DFT results

r²SCAN+rVV10 run on NaAgPb2F6 (R3) finished: bulk modulus = 44 GPa
r²SCAN+rVV10 run on HgAu2SnSe4 (I222) finished: bulk modulus = 25 GPa
GGA-PBE run on MgAu2Al (Fm-3m) finished: bulk modulus = 101 GPa
r²SCAN run on CaBe2Si2 (I4/mmm) finished: bulk modulus = 83 GPa
r²SCAN run on MoN (R-3m) finished: bulk modulus = 365 GPa [expt.: MoN (δ, hexagonal): bulk modulus = 345 GPa]
r²SCAN run on AcTaO4 (I41/a) finished: bulk modulus = 111 GPa
r²SCAN run on Ni4GaAs (Pmn21), spin polarisation off finished: bulk modulus = 174 GPa
r²SCAN run on Th2Au (I4/mcm) finished: bulk modulus = 84 GPa
GGA-PBE run on NaTl2YF6 (Fm-3m) finished: bulk modulus = 30 GPa
GGA-PBE run on HoIr2B2 (Fddd) finished: bulk modulus = 199 GPa
r²SCAN run on V3AuC (Pm-3m) finished: bulk modulus = 192 GPa
r²SCAN run on ScIr2C2 (P-3m1) finished: bulk modulus = 235 GPa
r²SCAN run on Y3Mg3NiSi2 (P-62m) finished: bulk modulus = 75 GPa
r²SCAN run on MgAu2Sn3Bi3 (R3m) finished: bulk modulus = 41 GPa
r²SCAN run on V2BC (Cmcm) finished: bulk modulus = 282 GPa
r²SCAN+rVV10 run on AgInTe2 (Pna21) finished: bulk modulus = 44 GPa [expt.: AgInTe2 (chalcopyrite, I-42d): bulk modulus = 29.6 GPa]
r²SCAN+rVV10 run on lithium monosilicide (I41/a) finished: bulk modulus = 56 GPa
r²SCAN run on Al4CO4 (Cc) finished: bulk modulus = 139 GPa
r²SCAN run on CsSnF5 (C2/m) finished: bulk modulus = 23 GPa
r²SCAN run on LiAl3O2N2 (P-3m1) finished: bulk modulus = 157 GPa
GGA-PBE run on Mo5SiB2 (I4/mcm) finished: bulk modulus = 270 GPa [expt.: bulk modulus = 277 GPa (single crystal, isotropic average of single-crystal elastic constants)]
r²SCAN run on LiBeN (P21/c) finished: bulk modulus = 99 GPa
r²SCAN run on face-centered cubic platinum, spin polarisation off finished: bulk modulus = 272 GPa [expt.: Pt (Fm-3m): bulk modulus = 278 GPa]
GGA-PBE run on alpha-lithium nitridoborate finished: bulk modulus = 71 GPa